First-principles data

formula, space group, case, experiment, theory, remark, result
CGe4Si3Sn2, No. 44, -, -, DFT-PBE, -, electronic DOS in a window of about ±0.2 eV centered on the Fermi energy 0.116 states/eV per atom
Br6GdY, No. 5, "2D sheet, N = 2 layers", -, PBE+D3(BJ), -, ionization potential (IP) 7.39 eV
Hf2O7Y2, No. 12, "neutral Hf monovacancy, 33-atom host supercell", -, DFT-r2SCAN, -, net spin magnetic moment per cell 4 Bohr magnetons; max. atomic spin moment m_s 0.826 Bohr magnetons
ordered Ta2Se0.5S0.5, -, "P substitutional on S in a sheet, 1/4 substitution", -, DFT-PBE, doubtful, vacuum work function 3.68 eV
N2NbZr, No. 187, -, -, DFT-r2SCAN, -, electronic DOS in a window of about ±0.2 eV centered on the Fermi energy 0.385 states/eV per atom; average v_F 4.228 10⁵ m/s
ordered Hg0.5Mg0.5Se0.5Te0.5, No. 160, "(11-20) face, slab thickness = 6.7 Å", -, r2SCAN+D4, doubtful: it includes the strain energy of another functional's geometry, E_surf 0.38 J m-2
MnFeNi2, P4/mmm, -, -, DFT-PBE, -, cell parameter a 2.627 Å; c lattice constant 6.866 Å
Ba2ClP, No. 166, "(11-20) face, slab thickness = 6.9 Å", -, DFT-r2SCAN, -, average nearest-neighbor distance ⟨d_NN⟩ 3.105 Å; film thickness t from the outermost nuclear positions 4.475 Å; shortest nearest-neighbor distance 3.020 Å
TaW, No. 65, -, -, RPBE, doubtful: it includes the strain energy of another functional's geometry, formation energy from the elements -0.04 eV/atom
YSc5GaN7, Cm, "S substituting for N (next to 6 Sc), 14.3% S", -, DFT-PBEsol, -, cell parameter a 10.80 Å; b 3.233 Å; c lattice constant 9.864 Å; ⟨d⟩ from the doped site to its 6 NNs 2.489 Å; change in average atomic volume 6.717 %
ordered ZrNCl0.75Br0.25, -, "neutral Br-on-Cl antisite defect (site 2 of 2) in a sheet, 36-atom supercell, referenced to the pure elements", -, DFT-PBEsol, -, energy of formation 0.37 eV
AuInTe2, No. 160, -, -, DFT-r2SCAN, -, cell parameter a 4.585 Å; c lattice constant 22.42 Å
Au3K3Sb2, No. 166, -, "a = 6.198, c = 21.52 Å (diffraction)", DFT-PBE, -, cell parameter a 6.385 Å; c lattice constant 21.82 Å
AlIn2P3, No. 156, "(11-20) face, slab thickness = 6.2 Å", -, PET-OMat-S (machine-learned potential), -, E_surf 0.67 J m-2
CGe2Si2Sn, No. 44, -, -, DFT-PBEsol, -, formation energy from the elements 0.37 eV/atom
CoCrFeO6Sc, No. 146, -, -, DFT-r2SCAN, -, max. atomic spin moment m_s 3.874 Bohr magnetons; formation energy referenced to the R3 phases of Cr2FeCoO6 and Sc2FeCoO6 -31.38 meV per atom